Calculated properties

At the PBEsol0 level, Al3PAs2 in P3m1 shows a computed width of the largest electronic gap close to E_F of 2.705 eV and a computed HOMO-LUMO gap of 2.705 eV.

According to PBE0, Se on the S site (next to 3 Hf) in HfSnS4 in P-3m1 (site fraction 1/16) has a computed width of the largest electronic gap close to E_F of 2.334 eV and a computed HOMO-LUMO gap of 2.334 eV.

Measurements on BiOBr (P4/nmm) find an optical gap of 2.64 eV (tetragonal matlockite). At the HSEsol level, tetragonal BiOBr in P4/nmm shows a computed width of the largest electronic gap close to E_F of 2.930 eV and a computed HOMO-LUMO gap of 2.930 eV.

At the HSE06 level, In on the Hg site in AgCuHgI4 in P222 (site fraction 1/4) shows a computed width of the largest electronic gap close to E_F of 0.962 eV, a computed HOMO-LUMO gap of 0.223 eV, a total spin magnetic moment of the cell of 1 μ_B and a largest single-site spin moment (m_max) of 0.237 μ_B.

Measurements on LuVO4 (I41/amd) find a band gap of 3.79 eV (normal-incidence reflectance maximum). According to r²SCAN, zircon-type LuVO4 in I41/amd has a computed width of the largest electronic gap close to E_F of 3.323 eV and a computed HOMO-LUMO gap of 3.323 eV.

According to PBE0@PBE, a neutral Mg vacancy (6-fold site) in Mg3H2Cl4 in I4/mmm (36-atom cell) (remark: doubtful) has a computed width of the largest electronic gap close to E_F of 3.859 eV.

At the HSE06 level, Sr on the Ba site in Ba2H3NO6 in P-62m (site fraction 1/4) shows a computed width of the largest electronic gap close to E_F of 4.332 eV and a computed HOMO-LUMO gap of 4.332 eV.

According to PBE0, K2MgH4 in I4/mmm (ε_biaxial = +3.6%, strain plane (001)) has a computed width of the largest electronic gap close to E_F of 5.177 eV and a computed HOMO-LUMO gap of 5.177 eV.

In experiments on BN (F-43m), the band gap is 6.0 eV (cubic). At the revPBE+D3(BJ) level, BN in F-43m shows a computed width of the largest electronic gap close to E_F of 4.548 eV and a computed HOMO-LUMO gap of 4.548 eV.

At the PBE level, CdSnF6 in R-3 shows a computed width of the largest electronic gap close to E_F of 3.999 eV and a computed HOMO-LUMO gap of 3.999 eV.

When ZnO (F-43m) is measured, the band gap is 3.27 eV (zinc blende). According to r²SCAN, ZnO in F-43m has a computed width of the largest electronic gap close to E_F of 1.129 eV and a computed HOMO-LUMO gap of 1.129 eV.

At the HSE06@PBE level, Se on the S site (next to 1 Cd and 3 Zn) in CdZnS2 in P3m1 (site fraction 1/18) shows a computed width of the largest electronic gap close to E_F of 2.432 eV and a computed HOMO-LUMO gap of 2.432 eV.

According to r²SCAN, MoWO6 in P4mm has a computed width of the largest electronic gap close to E_F of 0.477 eV and a computed HOMO-LUMO gap of 0.477 eV.

Experimentally, undoped GeO2 (rutile, P42/mnm) has a band gap of 4.68 eV. At the PBE level, a neutral H interstitial in rutile GeO2 in P4_2/mnm (supercell size: 24 atoms) shows a computed width of the largest electronic gap close to E_F of 1.062 eV and a computed HOMO-LUMO gap of 0.000 eV.

Experiment gives AlIn3P4 (alloy, P63mc) a band gap of 2.05 eV (nanostructure, 300 K, cathodoluminescence). According to AM05, AlIn3P4 in P-43m has a computed width of the largest electronic gap close to E_F of 1.206 eV and a computed HOMO-LUMO gap of 1.206 eV.

At the PBEsol0 level, B2SbAs in R3m shows a computed width of the largest electronic gap close to E_F of 1.938 eV and a computed HOMO-LUMO gap of 1.938 eV.

In the lab, undoped TlCl (Pm-3m) shows a band gap of 3.2 eV (single crystal, luminescence excitation spectra). At the HSE06@PBE level, Br on the Cl site in TlCl in Cmcm (site fraction 1/12) shows a computed width of the largest electronic gap close to E_F of 3.076 eV and a computed HOMO-LUMO gap of 3.076 eV.

According to r²SCAN, neutral Sb on the P site in In4P3Sb in P-43m (supercell size: 32 atoms) has a computed width of the largest electronic gap close to E_F of 0.343 eV and a computed HOMO-LUMO gap of 0.343 eV.

As measured, Pb0.5Sr0.5TiO3 (alloy) has an optical gap of 3.55 eV (film). According to HSEsol, SrPbTi2O6 in Pmm2 has a computed width of the largest electronic gap close to E_F of 3.749 eV and a computed HOMO-LUMO gap of 3.749 eV.

According to HSE06, Cd substituting for Hg in Cu2HgBr4 in I-42m (1 in 5) (remark: doubtful) has a computed width of the largest electronic gap close to E_F of 1.624 eV.

According to PBEsol+D3, a neutral O monovacancy (site 2 of 4) in SnGeSi2O8 in C2 (supercell size: 24 atoms) has a computed width of the largest electronic gap close to E_F of 3.327 eV and a computed HOMO-LUMO gap of 3.327 eV.

According to HSE06, O on the N site (site 4 of 6) in ScInN2 in P3m1 (site fraction 1/18) (remark: doubtful: the moment doesn't fit the electron count, so bands are partly filled on this k-mesh) has a computed width of the largest electronic gap close to E_F of 2.144 eV, a computed HOMO-LUMO gap of 0.000 eV, a total spin magnetic moment of the cell of 0.778 μ_B and a largest single-site spin moment (m_max) of 0.059 μ_B.

In the lab, Sc2S3 (Fddd) shows a band gap of 2.8 eV. According to HSEsol, Sc2S3 in Fddd has a computed width of the largest electronic gap close to E_F of 1.768 eV and a computed HOMO-LUMO gap of 1.768 eV.

According to PBE, a sheet of CdCl2 has a computed width of the largest electronic gap close to E_F of 3.863 eV and a computed HOMO-LUMO gap of 3.863 eV.